DFT results

- L12 AlZr3: RPBE cell volume per atom 21.5 Å³/atom [observed: volume = 21.18 Å³/atom (diffraction)]
- hexagonal CrH (P63/mmc): optB86b-vdW cell volume per atom 6.6 Å³/atom
- BaKB5O9 (P21/c): r²SCAN0 cell volume per atom 12.3 Å³/atom [observed: volume = 12.29 Å³/atom (296 K, diffraction)]
- lanthanum nickel carbide LaNiC2 (Amm2): HSE06 cell volume per atom 13.8 Å³/atom
- barium yttrium indium selenide Ba2YInSe5 (Cmc21): revPBE+D3 cell volume per atom 28.9 Å³/atom [observed: volume = 29.37 Å³/atom (153 K, diffraction)]
- foordite (Nb2SnO6): r²SCAN0 cell volume per atom 12.8 Å³/atom [observed: volume = 12.87 Å³/atom (diffraction)]
- Th3P4-type Nd3Te4: PBE+D3 cell volume per atom 29.8 Å³/atom [observed: volume = 29.95 Å³/atom (diffraction)]
- half-Heusler SnPtTi (F-43m): RPBE cell volume per atom 20.6 Å³/atom [observed: volume = 19.48 Å³/atom (diffraction)]
- NdPt2 (Fd-3m): RPBE cell volume per atom 20.2 Å³/atom [observed: volume = 18.98 Å³/atom (diffraction)]
- ZnMn2O4 (I41/amd): vdW-DF2 cell volume per atom 11.7 Å³/atom [observed: volume = 10.80 Å³/atom (diffraction)]
- LaTi2Al20 (Fd-3m): LDA cell volume per atom 16.6 Å³/atom [observed: volume = 17.52 Å³/atom (298 K, diffraction)]
- strontium boride SrB6 (Pm-3m): revTPSS cell volume per atom 10.4 Å³/atom